Computed values

orthorhombic Mg$_6$CdZnS$_8$ (magnesium cadmium zinc sulfide) (Cmmm) by DFT (LDA) => min. optical phonon freq. at Γ (imag. as negative) 64.15 cm-1
monoclinic PdPt$_3$Ge$_2$Si$_2$ (Pm), uniaxial [100] strain of -0.8% by DFT (r2SCAN) => distance from palladium to the furthest atom in its first coordination sphere 2.960 Å, avg. transverse strain ε$_T$ 0.261 %
monoclinic Cu$_3$BrI$_2$ (Cm), Cm atomic arrangement by GFN1-xTB (tight binding) => hole effective mass m$_h$* harmonically averaged over directions 1.044 m_e, Hill shear modulus 15.55 GPa, polycrystalline Young's modulus (Hill) 42.40 GPa, highest Γ-point phonon frequency of the simulation cell 196.2 cm-1, ΔE relative to the Imm2 configuration 4.007 meV per atom
cubic Al$_3$GaP$_4$ (aluminum gallium phosphide) (P-43m) by DFT (PBEsol) => a 5.464 Å, density ρ 2.795 g/cm^3, mean NN distance 2.365 Å
orthorhombic PbGaAlTe$_4$ (lead gallium aluminum telluride) (I222) by DFT (PBE) => atomic volume 33 Å3/atom
K2BaGeO4 (I-4) by DFT (PBEsol) (remark: doubtful) => c-axis lattice parameter 9.188 Å
2H-silicon carbide (P6$_3$mc), under biaxial strain of +1.5% in the (0001) plane by DFT (r2SCAN) (remark: without LO-TO splitting) => highest optical phonon frequency at Γ 834 cm-1; vs measured: unstrained SiC (3C (zinc blende), F-43m): highest zone-centre phonon 797.5 cm⁻¹ (292 K, FTIR reflectance)
InSi2VO8 (I-4m2) by DFT (PBEsol) => formation energy from the elements -2.3 eV/atom